We ran r2SCAN on tetragonal K2Na2SSe [P4mm, no. 99] and found that its V/N is 29 Å^3/atom.

When cubic Lu2Ge2O7 is calculated with PBEsol, the V/N is 11 Å^3/atom. In the lab, Lu2Ge2O7 (P41212) shows a volume of 12.43 Å³/atom (diffraction).

We ran HSE06 on orthorhombic Pd4Si [Cmmm, no. 65] and found that its V/N is 15 Å^3/atom.

When TaNi [P21/m] is calculated with LDA, the V/N is 14 Å^3/atom.

When SnSi5Ge4 [Imm2] is calculated with HSE12, the V/N is 22 Å^3/atom.

When Fr2CuAgTiTe4 [C222] is calculated with PET-MAD-S 1.6+D3(BJ) (machine-learned potential), the V/N is 35 Å^3/atom.

We ran MACE-MPA-0 (machine-learned potential) on YInOSe2 [P4/nmm] and found that its V/N is 22 Å^3/atom.

When tetragonal AlIrO4 [I41md, no. 109] is calculated with r2SCAN+D3(BJ)-ATM+SOC, the V/N is 10 Å^3/atom.

When tetragonal ZnPd6Hf [P4/mmm, no. 123] is calculated with HSE06, the V/N is 15 Å^3/atom.

We ran PBEsol on monoclinic CoAuAg2O4 [Pm, no. 6] and found that its V/N is 14 Å^3/atom.

We ran PET-OMat-S (machine-learned potential) on monoclinic Cs4TeSeS4 [Cm, no. 8] and found that its V/N is 38 Å^3/atom.

When NbS2 [R-3m] is calculated with GFN1-xTB (tight binding), the V/N is 16 Å^3/atom.

We ran r2SCAN+rVV10 on tetragonal CuIr2Ru [P4/mmm, no. 123] and found that its V/N is 13 Å^3/atom.

When HfNi2Si2 [Fmmm] is calculated with r2SCAN, the V/N is 13 Å^3/atom.

When tetragonal InCuBr4 [I-4, no. 82] is calculated with PBEsol, the V/N is 31 Å^3/atom.

We ran PBEsol+D3 on Ba3CaO4 [Cmmm] and found that its V/N is 19 Å^3/atom.